First-principles data

crystal  space group  case  theory  remark  result  experimental value
TaBa2GeO6  P4/mmm  using the Ba2TaSnO6 cell parameters  HSE06 hybrid DFT  -  D(E) averaged from about 0.2 eV below to about 0.2 eV above E_F 0.070 states/eV per atom; Hill shear modulus 72.95 GPa; E_Hill 169.6 GPa; elastic stiffness c11 219.3 GPa; elastic stiffness c12 62.15 GPa; elastic stiffness c13 40.50 GPa  -
Zn3Cd3Se5Te  P3m1  under biaxial strain of -0.8% in the (0001) plane  HSE06 hybrid DFT  -  calculated band gap 1.33 eV  -
Be3Cd3SSe5  Cm  -  TM  doubtful: it includes the strain energy of another functional's geometry  formation enthalpy -0.59 eV per atom  -
K3Rb3H4F2  C2  -  r²SCAN+D3(BJ)-ATM+SOC  -  formation enthalpy -1.17 eV per atom  -
PtPd4Mn  C2/m  under biaxial strain of +3% in the (001) plane  CHGNet 0.3.0 (machine-learned potential)  -  volume per atom 15.6 Å3/atom  -
ZrGeO4  P4/nbm  +1% biaxial strain in the (001) plane  DSH  -  calculated band gap 6.46 eV  -
PbSnCu8Pt6  P-1  -1.5% (001) biaxial strain, out-of-plane dimension fixed  DFT (PBEsol)  -  D(E) averaged from about 0.4 eV below to about 0.4 eV above E_F 0.341 states/eV per atom; E_strained − E_unstrained 8.325 meV atom⁻¹; mean biaxial stress (tension positive) -6.597 GPa  -
L12 PtFe3  -  [110] axis strained uniaxially by +3%  MACE-MPA-0 (machine-learned potential)  -  volume per atom 13.1 Å3/atom  unstrained PtFe3 (Pm-3m): volume = 12.97 Å³/atom (diffraction)
VZrO4  P2/c  magnetic ordering: ferromagnetic  DFT (PBEsol)  -  D(E) averaged from about 0.4 eV below to about 0.4 eV above E_F 0.344 states/eV per atom; spin polarization near the Fermi level 95.19 %; highest spin magnetic moment among all atomic sites 0.954 μB  -
Ni2TaIn  P4/mmm  using the AlTaNi2 cell parameters  r2SCAN meta-GGA  -  bulk modulus B 298 GPa  -
PtHfCa4O8  P2/m  under biaxial strain of -1.5% in the (010) plane  DFT-LDA  -  calculated lowest direct band-gap energy E_dir 1.233 eV  -
Rh13Cr3  Amm2  external pressure of 4 GPa  DFT (PBEsol)  -  net spin moment 0.13 μ_B/atom  -
Zn2HgSSe2  Cmc21  -  HSE06 hybrid DFT  -  calculated lowest direct band-gap energy E_dir 1.660 eV; hole effective mass m_h* harmonically averaged over directions 0.334 m_0  -
Sn2GeSiO8  I-4  -  r2SCAN meta-GGA  -  volume per atom 10.1 Å3/atom  -
VClBr3  Pmn21  -  HSE06+D3(BJ)  -  highest spin magnetic moment among all atomic sites 1.052 μB  -
ZnCl2  -  sheet, +1.5% equibiaxial in-plane strain  DFT-LDA  -  frequency of the lowest Γ-point optical mode (negative values denote imaginary frequencies) 131.1 1/cm  -